Calculated properties

With optB88-vdW+U, we obtain for cubic AlFeO2Sr6 (#225) (-0.5% uniaxial strain along [111]) a magnetic moment per atom of 0.19 μ_B/atom. With r2SCAN+rVV10, we obtain for monoclinic CoFe2Si (#12) a magnetic moment per atom of 1.46 μ_B/atom. As measured, CoFe2Si (F-43m) has a saturation moment per atom of 1.3 μB (polycrystal, 1.8 K, SQUID magnetometry). With SCAN, we obtain for hexagonal SeV (#194) (+1% uniaxial strain along [0001]) (remark: not the ground state) a magnetic moment per atom of 1.50 μ_B/atom. With r²SCAN, we obtain for CsCl-type CoTi a magnetic moment per atom of 0.45 μ_B/atom. With r2SCAN+rVV10, we obtain for monoclinic CoFe2Ni3Pt6 (#12) a magnetic moment per atom of 1.17 μ_B/atom. Calculations on TiVMo2O6 (R3) (+1.2% biaxial strain in the (0001) plane) with r²SCAN (remark: doubtful) yield a magnetic moment per atom of 0.10 μ_B/atom. Calculations on L12 Pt3V with GAM (remark: doubtful) yield a magnetic moment per atom of 0.30 μ_B/atom. When it is measured, the saturation moment per atom is 0.0253 μB (Cu3Au type, atomically ordered). Calculations on orthorhombic Fe2Re2ScTi (#44) with PBEsol yield a magnetic moment per atom of 0.44 μ_B/atom. With rVV10, we obtain for triclinic ordered VOI0.5Br1.5 (#1) a magnetic moment per atom of 0.25 μ_B/atom. Calculations on orthorhombic Au6TaV (#65) with BEEF-vdW yield a magnetic moment per atom of 0.28 μ_B/atom. Calculations on FePSe (Pmn21) with PBEsol yield a magnetic moment per atom of 0.22 μ_B/atom. Calculations on CaRuO4 (I41/a) (-0.5% biaxial strain in the (001) plane) with HSE06 yield a magnetic moment per atom of 0.00 μ_B/atom.